Q: What does r2SCAN give for Dy5Mg24 [I-43m]?
A: The V/N is 24 A^3/atom.

Task: estimate the r2SCAN result for In3S4 [Fd-3m].
Answer: V/N 24 A^3/atom
When In3S4 (Fd-3m) is measured, the volume is 22.02 Å³/atom (diffraction).

Task: estimate the r2SCAN result for SrTa2Si4O14 [Cmm2].
Answer: V/N 14 A^3/atom

Q: What does r2SCANh give for tetragonal zircon BVO?
A: The V/N is 14 A^3/atom.
As measured, it has a volume of 14.63 Å³/atom (diffraction).

Task: estimate the HSE06 result for Ag2PdPtS4 [C2/m].
Answer: V/N 21 A^3/atom

Task: estimate the r2SCAN+U result for Mn2O3Sr [Immm].
Answer: V/N 13 A^3/atom

Q: What does r2SCAN+rVV10 give for HgZn3S4 [P-43m]?
A: The V/N is 21 A^3/atom.

Task: estimate the r2SCAN result for MgZn3O4 [P63mc].
Answer: V/N 12 A^3/atom

Task: estimate the HSEsol result for Cu2NiO4Zn [P4122].
Answer: V/N 9 A^3/atom

Q: What does r2SCAN+rVV10 give for As2Bi13 [C2/m]?
A: The V/N is 33 A^3/atom.

Task: estimate the r2SCAN result for HfZrNbAl [Amm2].
Answer: V/N 20 A^3/atom

Q: What does r2SCAN+rVV10 give for AuPtTe4 [C2/m]?
A: The V/N is 26 A^3/atom.

Q: What does r2SCAN give for C7Y4 [P21/c]?
A: The V/N is 14 A^3/atom.

Q: What does r2SCAN give for GaPON2 [Cm]?
A: The V/N is 12 A^3/atom.

Q: What does r2SCAN+U give for Mg4NiO5 [C2/m]?
A: The V/N is 9 A^3/atom.

Q: What does r2SCAN give for HgO6SbSr2 [Fm-3m]?
A: The V/N is 14 A^3/atom.

Q: What does r2SCAN give for Al2N4SiZn [I-42m]?
A: The V/N is 10 A^3/atom.

Q: What does r2SCAN+rVV10 give for In2PbTl [P4/mmm]?
A: The V/N is 28 A^3/atom.

Q: What does optB86b-vdW give for In3Te4 [R-3m]?
A: The V/N is 36 A^3/atom.

Task: estimate the r2SCAN result for F2MoO7W2 [C2].
Answer: V/N 14 A^3/atom

Task: estimate the r2SCAN result for Nb2Ni [Fmmm].
Answer: V/N 15 A^3/atom

Task: estimate the r2SCAN+U result for F6Ni2Sr [P-31m].
Answer: V/N 14 A^3/atom

Q: What does r2SCAN give for LaO2TeY [I4mm]?
A: The V/N is 21 A^3/atom.

Q: What does r2SCAN give for CsCu3S2Se [P42/mmc]?
A: The V/N is 21 A^3/atom.

Task: estimate the r2SCAN+rVV10 result for FIr4Li5 [P63/mmc].
Answer: V/N 12 A^3/atom

Task: estimate the r2SCAN result for B2CsO6Ta [Pmn21].
Answer: V/N 15 A^3/atom
Experimentally, it has a volume of 14.41 Å³/atom (diffraction).

Q: What does r2SCAN give for Lu3S4 [Cmmm]?
A: The V/N is 22 A^3/atom.

Task: estimate the HSE06+D3 result for Mo2SeS3 [P3m1].
Answer: V/N 17 A^3/atom

Q: What does r2SCAN+rVV10 give for In8Mg3Pt4 [Pm-3m]?
A: The V/N is 19 A^3/atom.

Task: estimate the r2SCAN+rVV10 result for Be5Sb2SiTe4 [P-4m2].
Answer: V/N 23 A^3/atom

Task: estimate the r2SCAN result for magnesium bismuthide (Mg3Bi2) [Ia-3].
Answer: V/N 31 A^3/atom

Q: What does HSE06 give for LiMgCuSn [F-43m]?
A: The V/N is 17 A^3/atom.